SCAN gives CaZn2 (space group Imma) a bulk elastic modulus of 52 GPa.

MS2 predicts that PbCrO4 (space group P21/c) has a bulk elastic modulus of 47 GPa. In experiments on PbCrO4 (P21/c), the bulk modulus is 57 GPa (powder, 295 K, X-ray diffraction in a diamond cell).

HSE predicts that Bi12TiO20 (space group I23) has a bulk elastic modulus of 56 GPa.

GGA-PBE gives uvarovite (Ca3Cr2Si3O12) a bulk elastic modulus of 143 GPa. Measurements on it find a bulk modulus of 162 GPa (300 K, Brillouin scattering).

rev-vdW-DF2 predicts that tetragonal CsPb2Br5 (space group I4/mcm) has a bulk elastic modulus of 18 GPa. As measured, it has a bulk modulus of 11.5 GPa (tetragonal layered, high-pressure diffraction).

r2SCAN+rVV10 predicts that Hf2SnC MAX phase (space group P63/mmc) has a bulk elastic modulus of 152 GPa. When it is measured, the bulk modulus is 169 GPa (MAX phase).

B3LYP gives chalcopyrite CuInTe2 a bulk elastic modulus of 39 GPa. In experiments on it, the bulk modulus is 45.4 GPa.

PET-OMat, Reuss's bound at 300 K, on a structure that the potential relaxed and DFT didn't gives orthorhombic Fe7C3 (space group Pnma) a bulk elastic modulus of 237 GPa. As measured, Fe7C3 (phase not stated) has a bulk modulus of 186 GPa (300 K, ferromagnetic, powder X-ray diffraction).

r2SCAN+D4 gives CsCl-type LaAg (space group Pm-3m) a bulk elastic modulus of 57 GPa. Experimentally, LaAg (Pm-3m) has a bulk modulus of 48.9 GPa (270 K, from measured elastic constants).

r2SCANh, Reuss's bound, as under hydrostatic pressure gives rhombohedral Bi2Se3 (space group R-3m) a bulk elastic modulus of 20 GPa. When it is measured, the bulk modulus is 32.9 GPa (powder, equation-of-state fit).

SCAN predicts that α-Al2O3 (space group R-3c) has a bulk elastic modulus of 262 GPa. Measurements on it find a bulk modulus of 251 GPa (trigonal, polycrystal, 293 K).

LDA gives zinc-blende AlAs (space group F-43m) a bulk elastic modulus of 76 GPa. When AlAs (F-43m) is measured, the bulk modulus is 77 GPa (zincblende).

r²SCAN predicts that pyrochlore Y2Ti2O7 has a bulk elastic modulus of 203 GPa. Experiment gives Y2Ti2O7 (Fd-3m) a bulk modulus of 170.7 GPa (single crystal, resonant ultrasound spectroscopy).

optB86b-vdW predicts that BeAl2O4 (space group Pnma) has a bulk elastic modulus of 222 GPa. Experimentally, it has a bulk modulus of 242 GPa (olivine, single crystal, 300 K, isothermal, K' fixed at 4, natural sample, high-pressure X-ray diffraction).

revPBE gives rock-salt CaSe (space group Fm-3m) a bulk elastic modulus of 44 GPa. In experiments on it, the bulk modulus is 51 GPa (equation of state).

r2SCAN0 gives matlockite-type SrClF a bulk elastic modulus of 56 GPa. When it is measured, the bulk modulus is 61 GPa.

PBE0 gives Zr2SnC MAX phase (space group P63/mmc) a bulk elastic modulus of 136 GPa.

SCAN predicts that GaV4S8 (space group F-43m) has a bulk elastic modulus of 80 GPa. Experiment gives it a bulk modulus of 116.3 GPa (single crystal, 295 K, single-crystal synchrotron X-ray diffraction in a diamond anvil cell).

PBE0 predicts that spodumene (LiAlSi2O6) has a bulk elastic modulus of 144 GPa. In experiments on LiAlSi2O6 (C2/c), the bulk modulus is 123.5 GPa (spodumene, single crystal, 298 K, adiabatic).

rev-vdW-DF2 gives CeRhAs (space group Pnma) a bulk elastic modulus of 107 GPa. As measured, it has a bulk modulus of 70 GPa (250 K, synchrotron powder XRD in a diamond anvil cell to 2.5 GPa).

vdW-DF3-opt2 gives fluorite-type SrCl2 (space group Fm-3m) a bulk elastic modulus of 39 GPa. As measured, it has a bulk modulus of 36.2 GPa.

PBE+D3 gives rock-salt RbF (space group Fm-3m) a bulk elastic modulus of 27 GPa. In the lab, it shows a bulk modulus of 27.7 GPa.

BLYP predicts that half-Heusler GdPdBi has a bulk elastic modulus of 64 GPa.

HSE gives Ag (space group Fm-3m) a bulk elastic modulus of 87 GPa. Measurements on it find a bulk modulus of 100.7 GPa (298 K, isothermal).

BEEF-vdW predicts that MgAl2O4 spinel (space group Fd-3m) has a bulk elastic modulus of 180 GPa. When MgAl2O4 (Fd-3m) is measured, the bulk modulus is 202 GPa (spinel, adiabatic).

r²SCAN gives InNbO4 (space group P2/c) a bulk elastic modulus of 182 GPa. Measurements on InNbO4 (P2/c) find a bulk modulus of 179 GPa (powder, synchrotron X-ray diffraction under pressure).

optB88-vdW predicts that rock-salt LaS has a bulk elastic modulus of 84 GPa. In the lab, it shows a bulk modulus of 89 GPa (powder, synchrotron X-ray diffraction in a diamond anvil cell).

r2SCAN+D3 gives chalcopyrite ZnGeP2 (space group I-42d) a bulk elastic modulus of 88 GPa. Measurements on ZnGeP2 (I-42d) find a bulk modulus of 79 GPa (energy-dispersive x-ray diffraction in a diamond anvil cell).

r²SCAN predicts that alunite (KAl3(SO4)2(OH)6) has a bulk elastic modulus of 65 GPa.

rVV10 gives MgCu2-type CaAl2 a bulk elastic modulus of 58 GPa. In experiments on CaAl2 (Fd-3m), the bulk modulus is 47 GPa.

HSE06+D3 predicts that antifluorite Mg2Sn (space group Fm-3m) has a bulk elastic modulus of 51 GPa. Experimentally, it has a bulk modulus of 41.3 GPa (Voigt average from measured stiffnesses).

r²SCAN gives rock-salt PdH a bulk elastic modulus of 187 GPa. As measured, it has a bulk modulus of 130 GPa (298 K, DAC XRD compression).